First-principles data

With r²SCAN, we obtain for tetragonal Mg4LaIn3 (space group P4/mmm, #123) a formation energy from the elements of -0.32 eV/atom.
With GGA-PBEsol, we obtain for orthorhombic silver thiophosphate (space group Pmn21, #31) (under +2.25% shear between [001] and [010]) a conduction-band effective mass of 0.20 m0.
Calculations on trigonal MgCd4Zn3S8 (space group P3m1, #156) (+0.8% [0001] uniaxial strain) with HSE yield a calculated energy gap of 2.34 eV.
With PBEsol+D3(BJ), we obtain for rhombohedral MgZn5S4Te2 (space group R3, #146) a volume per atom of 21.8 Å³ per atom.
Calculations on cubic Ra2LaOsO6 (space group Fm-3m, #225) (ε_biax = +1% in the (001) plane) with GGA-PBEsol yield a volume per atom of 16.2 Å³ per atom.
With r²SCAN, we obtain for parkerite-type Pd3Bi2Se2 (-1.5% [001] uniaxial strain) a distance from Bi to its farthest first-shell neighbor of 3.067 Å and an average lateral strain of 0.562 %.
Calculations on rhombohedral InGa6Sb5As2 (space group R3m, #160) (ε_biax = -1.5% in the (0001) plane) with GGA-PBEsol yield a density of electronic states g(E) within roughly 0.4 eV on either side of the Fermi level of 0.045 states/eV per atom, an E_strain of 5.063 meV/atom and a direction-averaged in-plane stress σ_ip (positive for tension) of -1.917 GPa.
Calculations on cubic LiTmNiSn (space group F-43m, #216) with GGA-PBEsol yield a magnetic moment of 0.42 μB per atom.
Calculations on monoclinic CuNbO3 (space group P21/c, #14) (+2% biaxial strain parallel to (001), zero out-of-plane strain) with GGA-PBEsol yield a strong-absorption edge at α = 10 × 10⁴ cm⁻¹ of 1.465 eV, a reflectivity at 589 nm of 36.46 %, an optical constant n at 589 nm of 3.220, an extinction coefficient k at 589 nm of 1.569, an optical constant n at 193 nm of 1.782 and an extinction coefficient k at 193 nm of 1.386.
Calculations on Ti4C3O (space group R-3m) with SevenNet-0 (machine-learned potential) yield a volume per atom of 10.1 Å³ per atom.
With HSE, we obtain for rhombohedral ordered Si0.4Ge0.6 (space group R3m, #160) (pressurized to 3 GPa) a calculated lowest direct band-gap energy E_dir of 1.619 eV.
With HISS, we obtain for Ni2GaSnAl (space group Cm) (remark: doubtful: it includes the strain energy of another functional's geometry) a ΔE relative to the P2/m configuration of -13.70 meV/atom.
With GGA-PBEsol, we obtain for tetragonal PtMn (space group P4/mmm, #123) (remark: doubtful: the run may have ended in a false, metastable or unconverged electronic or spin state) a lattice parameter a of 2.743 Å, a c lattice constant of 3.692 Å and a mass density of 14.94 g/cm^3. As measured, it has a = 2.726, c = 3.712 Å (diffraction).
Calculations on tetragonal Zr2CdAl (space group P4/mmm, #123) with DFT-LDA yield a volume per atom of 18.9 Å³ per atom.
Calculations on tetragonal Pb3Ge2Sn (space group I-4m2, #119) with SevenNet-0 (machine-learned potential) yield a minimum optical phonon frequency ω_min at the Γ point (imaginary modes negative) of 14.15 cm-1.
Calculations on trigonal Zr3Pt2NiGe3 (space group P3m1, #156) (ε_biax = -0.5% in the (11-20) plane) with DFT-LDA yield a calculated lowest direct band-gap energy E_dir of 1.311 eV.